Calculated properties

## CdZn3S3Se in P3m1, (0001) biaxial strain ε∥ = +3%, ordered-cell indexing
PBE0@PBE results
theoretical largest eigenvalue gap in the neighborhood of the Fermi level: 3.171 eV
theoretical gap between the highest occupied and lowest unoccupied levels: 3.171 eV

## ZnI2O6 in P3
PBE+D4 results
theoretical largest eigenvalue gap in the neighborhood of the Fermi level: 2.962 eV
theoretical gap between the highest occupied and lowest unoccupied levels: 2.962 eV
experiment: ZnI2O6 (P21): optical gap 3.9 eV (at room temperature, by optical absorption)

## CdHg2Te3 in C2, Bi on the Te site (2-fold site), x_Bi = 8.33%
optB88-vdW results
theoretical largest eigenvalue gap in the neighborhood of the Fermi level: 0.273 eV
theoretical gap between the highest occupied and lowest unoccupied levels: 0.000 eV

## InAlPAs in Pmm2
r2SCAN results
theoretical largest eigenvalue gap in the neighborhood of the Fermi level: 1.487 eV
theoretical gap between the highest occupied and lowest unoccupied levels: 1.487 eV

## InN (indium mononitride) in F-43m, neutral N vacancy defect, 32 atoms per supercell
SCAN results
theoretical largest eigenvalue gap in the neighborhood of the Fermi level: 1.187 eV
theoretical gap between the highest occupied and lowest unoccupied levels: 0.000 eV
experiment: undoped InN (zincblende, F-43m): band gap 0.61 eV (direct)

## rhombohedral tetraaluminium tricarbide in R-3m
PBEsol results
theoretical largest eigenvalue gap in the neighborhood of the Fermi level: 1.241 eV
theoretical gap between the highest occupied and lowest unoccupied levels: 1.241 eV
experiment: band gap 2.0 eV (approximate value)

## In3GaSe2S2 in Pm, Cd on the Ga site, 1 of 4 replaced
HSE06@PBE results
theoretical largest eigenvalue gap in the neighborhood of the Fermi level: 1.603 eV
theoretical gap between the highest occupied and lowest unoccupied levels: 0.519 eV
net spin magnetisation per cell: 1 Bohr magnetons
highest spin moment of any atom: 0.085 Bohr magnetons

## Ge2SSe3 in C2
HSE06@PBE results
theoretical largest eigenvalue gap in the neighborhood of the Fermi level: 2.674 eV
theoretical gap between the highest occupied and lowest unoccupied levels: 2.674 eV

## CdTe (cadmium(II) telluride)
PBEsol results
theoretical largest eigenvalue gap in the neighborhood of the Fermi level: 0.649 eV
theoretical gap between the highest occupied and lowest unoccupied levels: 0.649 eV
experiment: band gap 1.49 eV (zincblende, 298 K, direct)

## Au3NbSe3S in R3m, Ta on the Nb site, 1 of 4 replaced
HSE06@PBE results
theoretical largest eigenvalue gap in the neighborhood of the Fermi level: 1.139 eV
theoretical gap between the highest occupied and lowest unoccupied levels: 1.139 eV

## ordered Sc0.5In0.5N in P3m1
PBE0 results
theoretical largest eigenvalue gap in the neighborhood of the Fermi level: 3.063 eV
theoretical gap between the highest occupied and lowest unoccupied levels: 3.063 eV

## ordered GeS0.25Se0.75, nanosheet
PBEsol results
theoretical largest eigenvalue gap in the neighborhood of the Fermi level: 0.918 eV
theoretical gap between the highest occupied and lowest unoccupied levels: 0.918 eV

## PbCdSSe in R3m
HSE06@PBE results
theoretical largest eigenvalue gap in the neighborhood of the Fermi level: 1.208 eV
theoretical gap between the highest occupied and lowest unoccupied levels: 1.208 eV

## InAlS3 in R3c, Pb on the In site, 1 of 6 replaced
HSE06 results
theoretical largest eigenvalue gap in the neighborhood of the Fermi level: 0.801 eV
theoretical gap between the highest occupied and lowest unoccupied levels: 0.023 eV
net spin magnetisation per cell: 1 Bohr magnetons
highest spin moment of any atom: 0.164 Bohr magnetons

## Ga2Al4PAs5 in P3m1, Be substituting for Al (site 1 of 4), 25% Be
PBEsol results
remark: doubtful
theoretical largest eigenvalue gap in the neighborhood of the Fermi level: 0.506 eV

## Au3PS3 in R3c
PBEsol results
theoretical largest eigenvalue gap in the neighborhood of the Fermi level: 1.485 eV
theoretical gap between the highest occupied and lowest unoccupied levels: 1.485 eV